DFT results

Task: estimate the PET-MAD-S 1.6 (machine-learned potential) result for NbMoGe4 in Pmc21.
Answer: G_VRH 105.7 GPa, isotropic Young's modulus in the Voigt–Reuss–Hill (VRH) scheme 256.7 GPa and Poisson's ratio (Hill) 0.214

Q: What does PET-OMat-S (machine-learned potential) give for Ta4WC5 in Immm, #71?
A: The G_VRH is 172.3 GPa and the isotropic Young's modulus in the Voigt–Reuss–Hill (VRH) scheme is 441.0 GPa.

Task: estimate the PET-OMat-S (machine-learned potential) result for NiCo2SiGe in P-6m2.
Answer: G_VRH 66.35 GPa, isotropic Young's modulus in the Voigt–Reuss–Hill (VRH) scheme 177.5 GPa, elastic modulus C11 270.1 GPa, elastic modulus C12 179.5 GPa, elastic modulus C13 109.8 GPa and elastic modulus C33 300.8 GPa

Task: estimate the MACE-MPA-0 (machine-learned potential) result for HfZrGeSiO8 in I-4, #82.
Answer: G_VRH 90.69 GPa, isotropic Young's modulus in the Voigt–Reuss–Hill (VRH) scheme 238.8 GPa, elastic modulus C11 389.3 GPa, elastic modulus C12 165.6 GPa, elastic modulus C13 142.1 GPa and elastic modulus C33 298.1 GPa

Q: What does PET-OMAD-S (machine-learned potential) give for Ba4Zn2BiSb3 in Cm, #8?
A: The G_VRH is 16.35 GPa, the isotropic Young's modulus in the Voigt–Reuss–Hill (VRH) scheme is 41.88 GPa, the maximum zone-centre vibrational frequency of the computational cell is 166.0 cm⁻¹ and the mixing energy relative to Ba2ZnBi2 and Ba2ZnSb2 in the Ibam structure is 1.009 meV per atom.

Task: estimate the SevenNet-l3i5 (machine-learned potential) result for CdAu3P6 in C2.
Answer: G_VRH 12.38 GPa, isotropic Young's modulus in the Voigt–Reuss–Hill (VRH) scheme 34.97 GPa, maximum zone-centre vibrational frequency of the computational cell 372.7 cm⁻¹, Poisson's ratio (Hill) 0.412, aggregate compressional wave velocity VP 3.363 km/s and shear sound speed (polycrystalline) 1.300 km/s

Task: estimate the SevenNet-0 (machine-learned potential) result for LaY5Nb2O14 in C2/m, #12.
Answer: G_VRH 69.44 GPa, isotropic Young's modulus in the Voigt–Reuss–Hill (VRH) scheme 176.9 GPa and maximum zone-centre vibrational frequency of the computational cell 821.4 cm⁻¹

Q: What does DFT (PBEsol) give for Bi2Sb2SeTe5 in Cm, #8?
A: The G_VRH is 20.89 GPa and the isotropic Young's modulus in the Voigt–Reuss–Hill (VRH) scheme is 51.74 GPa.

Q: What does DFT (PBE) give for Al6AsP2Sb3 in P31m, #157?
A: The G_VRH is 33.94 GPa, the isotropic Young's modulus in the Voigt–Reuss–Hill (VRH) scheme is 85.54 GPa, the maximum zone-centre vibrational frequency of the computational cell is 395.6 cm⁻¹ and the mixing energy relative to Al2AsSb and Al2PSb in the P3m1 structure is -1.081 meV per atom.

Task: estimate the PET-OMAD-S (machine-learned potential) result for W14TaMo in I-42m.
Answer: G_VRH 125.4 GPa, isotropic Young's modulus in the Voigt–Reuss–Hill (VRH) scheme 329.4 GPa, maximum zone-centre vibrational frequency of the computational cell 271.9 cm⁻¹ and mixing energy relative to W7Mo and W7Ta in the P-4m2 structure 0.280 meV per atom

Q: What does PET-MAD-S 1.6 (machine-learned potential) give for Pd2TeS3 in Pc (remark: doubtful: it relaxed to a cell whose proportions differ from the given one's by over 8%)?
A: The G_VRH is 20.10 GPa, the isotropic Young's modulus in the Voigt–Reuss–Hill (VRH) scheme is 51.17 GPa, the maximum zone-centre vibrational frequency of the computational cell is 464.2 cm⁻¹, the Poisson's ratio (Hill) is 0.273, the aggregate compressional wave velocity VP is 3.424 km/s and the shear sound speed (polycrystalline) is 1.913 km/s.

Task: estimate the PET-OMat-S (machine-learned potential) result for RuRh5 in C2/m, #12.
Answer: G_VRH 150.5 GPa and isotropic Young's modulus in the Voigt–Reuss–Hill (VRH) scheme 376.7 GPa

Q: What does DFT (PBEsol) give for ScInO3 in R32, #155?
A: The G_VRH is 69.95 GPa, the isotropic Young's modulus in the Voigt–Reuss–Hill (VRH) scheme is 185.4 GPa, the elastic modulus C11 is 294.7 GPa, the elastic modulus C12 is 154.4 GPa, the elastic modulus C13 is 120.5 GPa and the elastic modulus C33 is 234.8 GPa.

Experimentally, ZnO (P63mc) has a Young's modulus of 123 GPa and a Poisson's ratio of 0.36 (polycrystal, 298 K). Experimentally, ZnO (zincite, P63mc) has a shear modulus of 44.2 GPa (polycrystal, 298 K, 99% dense, ultrasonic interferometry).
Task: estimate the DFT (PBEsol) result for B1 ZnO.
Answer: G_VRH 66.50 GPa, isotropic Young's modulus in the Voigt–Reuss–Hill (VRH) scheme 178.1 GPa, elastic modulus C11 250.5 GPa, elastic modulus C12 151.2 GPa, elastic modulus C44 80.88 GPa and Poisson's ratio (Hill) 0.339

Task: estimate the PET-OMAD-S (machine-learned potential) result for Ti3Ta3Al2C4 in P3m1.
Answer: G_VRH 119.1 GPa, isotropic Young's modulus in the Voigt–Reuss–Hill (VRH) scheme 291.0 GPa, elastic modulus C11 327.4 GPa, elastic modulus C12 90.90 GPa, elastic modulus C13 109.3 GPa and elastic modulus C33 295.4 GPa

Task: estimate the revPBE+D3(BJ) result for MgCdIn4O8 in F-43m, #216.
Answer: G_VRH 44.85 GPa, isotropic Young's modulus in the Voigt–Reuss–Hill (VRH) scheme 120.7 GPa, elastic modulus C11 170.9 GPa and elastic modulus C12 109.5 GPa

Task: estimate the PET-OMat-S (machine-learned potential) result for KMo2AgC2 in P-6m2.
Answer: G_VRH 55.12 GPa, isotropic Young's modulus in the Voigt–Reuss–Hill (VRH) scheme 140.4 GPa, elastic modulus C11 202.0 GPa, elastic modulus C12 56.79 GPa, elastic modulus C13 56.38 GPa and elastic modulus C33 188.7 GPa

Q: What does PET-OMat-S+D3(BJ) (machine-learned potential) give for Cd3ZnS4 in Pmm2, #25?
A: The G_VRH is 19.55 GPa and the isotropic Young's modulus in the Voigt–Reuss–Hill (VRH) scheme is 53.06 GPa.

Q: What does Stillinger-Weber (force field) give for Cd3HgSTeSe2 in Cm, #8?
A: The G_VRH is 26.39 GPa, the isotropic Young's modulus in the Voigt–Reuss–Hill (VRH) scheme is 67.76 GPa, the maximum zone-centre vibrational frequency of the computational cell is 339.1 cm⁻¹, the mixing energy relative to Cd3HgSTe3 and Cd3HgSSe3 in the R3m structure is 9.017 meV per atom, the Poisson's ratio (Hill) is 0.284 and the aggregate compressional wave velocity VP is 3.745 km/s.

Q: What does PET-MAD-S 1.6 (machine-learned potential) give for Ta3NbGe2Se2 in C2, #5?
A: The G_VRH is 95.82 GPa, the isotropic Young's modulus in the Voigt–Reuss–Hill (VRH) scheme is 241.6 GPa, the maximum zone-centre vibrational frequency of the computational cell is 301.4 cm⁻¹ and the mixing energy relative to Nb2GeSe and Ta2GeSe in the Imm2 structure is 2.421 meV per atom.

Task: estimate the DFT (PBEsol) result for CsRbKCrF6 in F-43m, #216.
Answer: G_VRH 17.60 GPa, isotropic Young's modulus in the Voigt–Reuss–Hill (VRH) scheme 46.15 GPa, maximum zone-centre vibrational frequency of the computational cell 533.2 cm⁻¹, largest local spin magnetic moment μ_spin 2.791 μ_B, Poisson's ratio (Hill) 0.311 and aggregate compressional wave velocity VP 3.988 km/s

Task: estimate the PET-MAD-S 1.6 (machine-learned potential) result for In2Ga4AsSb5 in Pm.
Answer: G_VRH 25.90 GPa, isotropic Young's modulus in the Voigt–Reuss–Hill (VRH) scheme 65.71 GPa, Poisson's ratio (Hill) 0.269 and HV (empirical estimate) 3.911 GPa

Q: What does SevenNet-0 (machine-learned potential) give for In2AgAu5O4 in Pm, #6?
A: The G_VRH is 13.96 GPa, the isotropic Young's modulus in the Voigt–Reuss–Hill (VRH) scheme is 39.84 GPa and the maximum zone-centre vibrational frequency of the computational cell is 852.4 cm⁻¹.

Task: estimate the MACE-MPA-0 (machine-learned potential) result for NaKH2 in P4/mmm, #123.
Answer: G_VRH 14.22 GPa, isotropic Young's modulus in the Voigt–Reuss–Hill (VRH) scheme 34.53 GPa, elastic modulus C11 37.69 GPa, elastic modulus C12 15.55 GPa, elastic modulus C13 8.74 GPa and elastic modulus C33 39.88 GPa

Task: estimate the PET-MAD-S 1.6 (machine-learned potential) result for Cs4Hg2TeS3 in Pm, #6.
Answer: G_VRH 3.74 GPa, isotropic Young's modulus in the Voigt–Reuss–Hill (VRH) scheme 10.31 GPa, maximum zone-centre vibrational frequency of the computational cell 359.8 cm⁻¹, Poisson's ratio (Hill) 0.380, aggregate compressional wave velocity VP 2.011 km/s and shear sound speed (polycrystalline) 0.884 km/s

Task: estimate the DFT (PBEsol) result for Zr2Si2SeS in P4mm, #99 (remark: doubtful).
Answer: G_VRH 76.14 GPa, isotropic Young's modulus in the Voigt–Reuss–Hill (VRH) scheme 186.6 GPa, elastic modulus C11 244.2 GPa, elastic modulus C12 77.93 GPa, elastic modulus C13 84.51 GPa and elastic modulus C33 111.8 GPa

When InAs (F-43m) is measured, the shear modulus is 30.5 GPa (isotropic average), the Young's modulus is 74 GPa, the C11 is 82.39 GPa, the C12 is 45.26 GPa (single crystal, 293 K), the C44 is 39.59 GPa (zincblende, 298 K, n-type, ultrasound) and the Poisson's ratio is 0.282 (isotropic average of measured elastic constants).
Q: What does GFN1-xTB (tight binding) give for zinc-blende InAs in F-43m, #216?
A: The G_VRH is 13.40 GPa, the isotropic Young's modulus in the Voigt–Reuss–Hill (VRH) scheme is 37.03 GPa, the elastic modulus C11 is 63.31 GPa, the elastic modulus C12 is 46.82 GPa, the elastic modulus C44 is 18.55 GPa and the Poisson's ratio (Hill) is 0.382.

Q: What does SevenNet-0+D3(BJ) (machine-learned potential) give for Cd3Ga2SnO8 in Cm, #8?
A: The G_VRH is 27.85 GPa, the isotropic Young's modulus in the Voigt–Reuss–Hill (VRH) scheme is 78.39 GPa and the Poisson's ratio (Hill) is 0.407.

Task: estimate the MACE-MPA-0 (machine-learned potential) result for In3NPAs in P3m1, #156.
Answer: G_VRH 26.18 GPa, isotropic Young's modulus in the Voigt–Reuss–Hill (VRH) scheme 69.97 GPa, elastic modulus C11 109.5 GPa, elastic modulus C12 49.62 GPa, elastic modulus C13 47.01 GPa and elastic modulus C33 137.8 GPa

Q: What does DFT (PBEsol) give for In4AlSb5 in R3m, #160?
A: The G_VRH is 21.26 GPa, the isotropic Young's modulus in the Voigt–Reuss–Hill (VRH) scheme is 55.02 GPa, the elastic modulus C11 is 76.00 GPa, the elastic modulus C12 is 31.84 GPa, the elastic modulus C13 is 25.35 GPa and the elastic modulus C33 is 83.48 GPa.

Q: What does r2SCAN meta-GGA give for InAl2N3 in Cmc21, #36?
A: The G_VRH is 94.91 GPa, the isotropic Young's modulus in the Voigt–Reuss–Hill (VRH) scheme is 242.8 GPa, the Poisson's ratio (Hill) is 0.279, the HV (empirical estimate) is 14.33 GPa, the aggregate compressional wave velocity VP is 7.976 km/s and the shear sound speed (polycrystalline) is 4.413 km/s.

Task: estimate the EAM (force field) result for AgAu in P4/mmm.
Answer: G_VRH 34.50 GPa, isotropic Young's modulus in the Voigt–Reuss–Hill (VRH) scheme 95.49 GPa and mixing enthalpy (reference states: Ag and Au, both in space group Fm-3m) 1.003 meV per atom